DFT results

RuNbMo2O10 (space group P4mm) by PET-OMat-S (machine-learned potential) => lowest optical phonon at the zone centre (negative if imaginary) 90.84 cm⁻¹
Cr4MnFeB4 (space group P4/m) by DFT (LDA) => net magnetic moment 0.22 μB/atom
ordered Zn0.75Hg0.25Se (space group Pm), -1.5% biaxial strain parallel to (010) by HSE06@PBE => calculated band gap 1.61 eV
Bi3SbSe6 (space group R3m) by PET-MAD-S 1.6+D3(BJ) (machine-learned potential) => bulk modulus 35 GPa
In2SeS, sheet, -1% biaxial strain in its plane by DFT (PBEsol) (remark: doubtful) => electron affinity 4.67 eV
CrBiMoSb3 (space group Pm), uniaxial strain ε = +2.4% along [100] by PW91 (remark: doubtful) => energy relative to the unstrained cell 4.042 meV/atom, uniaxial stress, positive in tension 2.143 GPa
fluorite-type SrCl2 (space group Fm-3m), +1% biaxial strain parallel to (001) by HSE06+D3(BJ)-ATM => calculated smallest direct gap 6.748 eV; vs measured: unstrained SrCl2 (Fm-3m): band gap = 7.5 eV (Cl K and L2)
PtNiGa2 (space group P4/mmm), -1.2% biaxial strain parallel to (001) by DFT (PBE) => calculated band gap 0.00 eV
ErSi2 (space group P6/mmm), -2% biaxial strain in the (0001) plane by CHGNet 0.3.0 (machine-learned potential) => volume 18.5 Å³/atom
Li6O2ClI (space group P4/mmm) by PBE+D3(BJ) => volume 12.5 Å³/atom
Ge3Si11 (space group R3m) by revTPSS => volume 20.7 Å³/atom
Sr2Mn2O5 (space group Pbam), ferromagnetic order by LDA+U => calculated band gap 0.39 eV